Calculated properties

Formula	Space group	Case	Method	Calculated energy gap [eV]	measured
WMo3S8	Pmm2	+1% biaxial strain in the (010) plane	HSE06@PBE	1.23	-
ordered Hf0.75Ti0.25S2	-	2D slab	r2SCAN	0.96	-
Ga3PAs2	P3m1	P3m1 order with 17% unlike pairs	HSE06@PBE	1.35	-
B1 CaTe	-	+2% [001] uniaxial strain	GW (G0W0 from PBE)	2.79	unstrained CaTe (Fm-3m): optical gap 4.1 eV
PbSeO3	P21/m	-1.6% biaxial strain in the (001) plane	HSE06@PBE	3.93	unstrained PbSeO3 (P21/m): band gap 3.17 eV
CsBr	Pm-3m	same cell size and shape as TlBr	GW (G0W0 from PBE)	6.74	unstrained CsBr (CsCl type, Pm-3m): band gap 7.3 eV (mostly low-temperature values)
NbHfCN	P4/mmm	under biaxial strain of +1.5% in the (001) plane	PBEsol	0.00	-
CaSrZr2O6	P4/mmm	-	HSE06@PBE	5.18	-
Zn2RhLi	Fm-3m	-	r2SCAN	0.00	-
Sn2GeC2	R3m	-	PBE	0.00	-
ordered Ga0.75Al0.25N	Cm	[001] axis strained by +3%, remaining dimensions unchanged	HSE06@PBE	3.44	Ga0.75Al0.25N (alloy, P63mc): band gap 3.95 eV (film, 106 nm, 300 K, spectroscopic ellipsometry)
SiO2	P6222	-0.75% uniaxial strain along [1-100]	HSE06	7.51	unstrained SiO2 (phase not stated): band gap 9.0 eV (indirect)
YPd2B2C	I4/mmm	-	PBEsol	0.00	band gap 0 eV (a metal, no gap)
InBN2	R3m	-	HSE03	1.69	-
Hf2GeO6	Immm	-	GW (G0W0 from PBEsol)	1.91	-
KMgNiO6I	P312	+3.6% biaxial strain in the (0001) plane	HSEsol	3.77	-
Zn2MgS3	Cc	-	HSE06@PBE	3.88	-
tungstenite (WS2)	P63/mmc	[11-20] axis strained by -2.25%, remaining dimensions unchanged	GW (G0W0 from PBE)	1.50	unstrained WS2 (layer-type, P63/mmc): band gap 1.35 eV
zinc-blende ZnS	F-43m	-	WC	2.27	band gap 3.6 eV (sphalerite)
Al2Zn3Ge3N8	Cmm2	at 7.5 GPa	PBEsol	0.00	-
CrWO6	P4/mmm	same cell size and shape as WMoO6	PBEsol	0.00	-
ordered Ta0.25Nb0.75N	Pmmm	-	WC	0.00	-
Ni2P	P-62m	on the lattice of Mn2P	PBEsol	0.00	unstrained Ni2P (P-62m): band gap 0 eV (metallic, no gap)
Hf3SiO8	P-43m	same cell size and shape as Hf3TiO8	GW (G0W0 from PBE)	5.80	-